First-principles data

We ran the study of a defect (r2SCAN+rVV10, along one configuration coordinate) on the Zn(Ga) defect in RbGaS2 in C2/c and found that its HR factor of the defect is 34.0. When the Mn2Ni3Si(10-10) surface in P6_3/mmc is calculated with r2SCAN, the E_vac − EF is 4.34 eV. We ran r2SCAN on BaTa3W3N9 in P31m and found that its bulk elastic modulus is 161 GPa. When InSbTe2 in R-3m is calculated with r2SCAN+rVV10, the E_form is -0.20 eV per atom. We ran DD-r2SCANH with spin-orbit coupling on ZrAs2O7 in P2_1 and found that its excess of the smallest direct bandgap over the fundamental bandgap at the DD-r2SCANH level is 0.10 eV. When MnSb2O6 in P321 is calculated with r2SCAN+U, the volume is 11.9 Å3/atom. In experiments on it, the volume is 11.75 Å³/atom (diffraction). When RaY2Se4 in Pnma is calculated with r2SCAN, the E_form is -2.28 eV per atom. We ran r2SCAN on the Lu2OsAl3(02-21) surface in R-3m and found that its E_vac − EF is 3.82 eV. When Ca2BN2H in P4/nmm is calculated with DD-r2SCANH, the excess of the smallest direct bandgap over the fundamental bandgap at the DD-r2SCANH level is 0.00 eV. We ran PBEsol on Sr7Sn10As12 in P2/m and found that its average surface energy of the equilibrium crystal shape is 0.40 J/m2, its particle elongation (Gibbs–Wulff construction) is 1.01 and its formation energy of a 5 nm nanoparticle is -0.530 eV per atom. When the La2Pd4Ga3(021) surface in Cmce is calculated with the study of adsorption in HSE06 (starting from r2SCAN's structures), the H adsorption energy (HSE06) is -0.62 eV, the CO adsorption energy (HSE06) is -1.35 eV and the ΔE_ads(H) − ΔE_ads(CO) (HSE06) is 0.74 eV. We ran r2SCAN on cubic SrF2 in Fm-3m and found that its shear modulus G is 36 GPa and its elastic modulus (E) is 92 GPa. Measurements on SrF2 (Fm-3m) find a shear modulus of 34.6 GPa (fluorite, 300 K, Hill average of single-crystal constants, ultrasonic pulse) and a Young's modulus of 90 GPa.